Li5SbO5 (C2/m): theory against experiment

Volume
- calculated, r²SCAN: 9.66 Å³/atom
- calculated, MACE-MPA-0 (machine-learned potential): 10.13 Å³/atom
- calculated, r²SCAN+rVV10: 9.58 Å³/atom
- calculated, HSE: 9.63 Å³/atom
- calculated, GGA-PBE: 10.03 Å³/atom
- calculated, PET-OMAD-S+D3(BJ) (machine-learned potential): 9.414 Å³/atom
- calculated, SevenNet-0 (machine-learned potential): 10.12 Å³/atom
- calculated, PBE0: 9.63 Å³/atom
- calculated, DFT-LDA: 9.614 Å³/atom
- calculated, SevenNet-l3i5 (machine-learned potential): 10.11 Å³/atom
- calculated, GGA-PBEsol: 9.733 Å³/atom
- calculated, N12: 9.54 Å³/atom
- calculated, vdW-DF-cx: 10.29 Å³/atom
- calculated, r²SCANh: 9.57 Å³/atom
- lab: 9.64 Å³/atom (diffraction)